Simulation summary

Formula  Symmetry  experimental value  Method  Volume [Å³ per atom]
LaFCl₂  Cmcm  -  SevenNet-0+D3(BJ) (machine-learned potential)  23.7
In₃Ga₂ScN₆  Pmm2  -  GFN1-xTB (tight binding)  13.0
KNaSrCaBr₆  R3  -  PBEsol  34.0
InGaAl₆P₄As₄  Imm2  -  PBEsol  22.2
wurtzite aluminum arsenide  P6₃mc  AlAs (F-43m): volume = 22.67 Å³/atom (diffraction)  PET-OMAD-S (machine-learned potential)  22.9
Na₂Sb₂Se₃S  Pm  -  r2SCAN  25.1
GaSb (gallium antimonide)  I4̄m2  -  SevenNet-l3i5 (machine-learned potential)  24.2
YZr₃C₂S₂  P3m1  -  PET-MAD-S 1.6 (machine-learned potential)  16.3
β-germanium nitride  P6₃/m  -  HSE06  12.2
Pb4S2SeTe  P4mm  -  PBEsol  28.6
SrCuBiSe₃  P2₁/m  -  PBEsol  25.7
Hf₃Se₄  C2/m  -  PET-OMat-S (machine-learned potential)  22.2
Sr₃Ni₃Ga₄  R3m  -  PET-OMat-S (machine-learned potential)  21.9
Y₂PoTe  P4/mmm  -  r2SCAN  30.5
CaPtP  P2₁3  -  PET-OMat-S (machine-learned potential)  20.4
MgZnGa  P6̄m2  -  r2SCAN+D3(BJ)  16.9
ZrSe  Cmcm  -  HSE06  19.6
MgHg₂Se₃  Cm  -  PET-OMat-S+D3(BJ) (machine-learned potential)  28.2
Ga₃N₂P  Cmc2₁  -  MACE-MPA-0 (machine-learned potential)  14.3
Co₄Pt₅Ni  P4/mmm  -  r2SCAN  13.3
Ti6Pb2O  P-3m1  -  PBEsol  16.1
BiInSe₃  Pnma  -  HSE06  28.5
Ta6InSn  Pm-3  -  PBEsol  18.2
TiTa5Ni2  P-4m2  -  HSE06  16.0